At the MS-PBEl level, FeAl (space group Imma) (+3% biaxial strain in the (001) plane) (remark: doubtful: it relaxed to a cell whose proportions differ from the given one's by over 8%) shows a density of states within about 0.2 eV of the Fermi level of 0.567 states/eV per atom, a mean Fermi velocity of 3.939 10⁵ m/s, a spin polarisation near the Fermi level of -37.75 %, a largest spin moment on one atom of 2.204 μB, an energy relative to the unstrained cell of 22.02 meV/atom and a mean in-plane stress, positive in tension of 8.678 GPa. When unstrained FeAl (Pm-3m) is measured, the ordered moment is 0 μB (for Fe).